Simulation summary

| Formula | Symmetry | Theory | Volume [Å³ per atom] | measured |
|---|---|---|---|---|
| Cu4O3 | I41/amd | r2SCAN0 | 11.7 | volume 12.09 Å³/atom (diffraction) |
| Nd-Ir compound NdIr2 | Fd-3m | r2SCAN-L | 19.0 | volume 18.33 Å³/atom (diffraction) |
| orthorhombic perovskite ScAlO3 | - | PBE+D3 | 9.3 | volume 9.30 Å³/atom (293 K, diffraction) |
| Mn5Si3-type Y5Si3 | - | r2SCANh | 24.7 | - |